cobalt aluminum molybdenum sulfide CoAl2Mo8S20 in P-3m1 by GGA-PBEsol -> magnetic moment 0.00 μB per atom
magnesium chromium selenide Mg3CrSe4 in Pm-3m by r²SCAN -> magnetic moment 0.50 μB per atom
NbMnAuSnSi in Cm by r²SCAN (remark: the magnetic order is undecided) -> magnetic moment 0.83 μB per atom
strontium ruthenium telluride SrRu2Te5 in P21/c by r²SCAN+rVV10 -> magnetic moment 0.00 μB per atom
SrCa2MnAsF5 in P63mc by r²SCAN+U -> magnetic moment 0.00 μB per atom
PbCl2-type ZrSb2 by r²SCAN+rVV10 -> magnetic moment 0.00 μB per atom
ZnGeO2 in R3m by r²SCAN -> magnetic moment 0.00 μB per atom
strontium ruthenium oxide SrRuO5 in P-1 by r²SCAN -> magnetic moment 0.00 μB per atom
francium silver indium bromide Fr2AgInBr6 in Fm-3m by HSEsol -> magnetic moment 0.00 μB per atom
CdCl2-type CoCl2 by r²SCAN+U+rVV10 -> magnetic moment 0.00 μB per atom
Co-Ni compound CoNi3 in P63/mmc by r²SCAN -> magnetic moment 1.05 μB per atom; vs lab value: CoNi3 (alloy, Fm-3m): saturation moment per atom = 0.9625 μB (magnetic induction)
strontium lutetium yttrium oxide SrLuYO4 in P-6 by r²SCAN -> magnetic moment 0.00 μB per atom
HgAs2S4 in P1 by r²SCAN -> magnetic moment 0.00 μB per atom
Ba4IrO6(O2) in P21/m by r²SCAN -> magnetic moment 0.00 μB per atom
YIn3O3 in P3 by r²SCAN -> magnetic moment 0.00 μB per atom
Ta3Te in Cmcm by r²SCAN -> magnetic moment 0.00 μB per atom
Mo2O2BrCl5 in Pc by r²SCAN+U+rVV10 (remark: the magnetic order is undecided) -> magnetic moment 0.20 μB per atom
Y2BiNiO6 in P-1 by r²SCAN+U+rVV10 (remark: the magnetic order is undecided) -> magnetic moment 0.19 μB per atom
zirconium tantalum niobium nitride Zr4TaNbN6 in Pm by r²SCAN -> magnetic moment 0.00 μB per atom
vanadium tungsten oxide VWO4 in I41md by r²SCAN+U -> magnetic moment 0.50 μB per atom
silver gallium sulfide AgGaS2 in R-3m by r²SCAN -> magnetic moment 0.00 μB per atom
CoMoSe4 in P-3m1 by r²SCAN+rVV10 -> magnetic moment 0.00 μB per atom
Th14SbAs6O7N7 in P3 by r²SCAN+rVV10 -> magnetic moment 0.00 μB per atom
Ni2Pd6Te in C2/m by r²SCAN -> magnetic moment 0.00 μB per atom
Fe-Rh-Al compound FeRh2Al3 in P-3m1 by r²SCAN -> magnetic moment 0.00 μB per atom
La4Tc3O10(OH)4 in C2 by r²SCAN+rVV10 -> magnetic moment 0.00 μB per atom
lithium iron selenide LiFeSe2 in P3m1 by r²SCAN+rVV10 -> magnetic moment 0.00 μB per atom
strontium copper fluoride SrCu2F6 in Pbcn by r²SCAN -> magnetic moment 0.00 μB per atom
rubidium copper palladium sulfide Rb8Cu5Pd7S16 in P-1 by r²SCAN+rVV10 (remark: the magnetic order is undecided) -> magnetic moment 0.03 μB per atom
barium scandium nitride Ba3Sc2N4 in Pnna by r²SCAN -> magnetic moment 0.00 μB per atom
nickel gallium oxide Ni2Ga2O5 in C2/m by r²SCAN+U (remark: the magnetic order is undecided) -> magnetic moment 0.11 μB per atom
Sr2TaP2 in Pnma by r²SCAN -> magnetic moment 0.00 μB per atom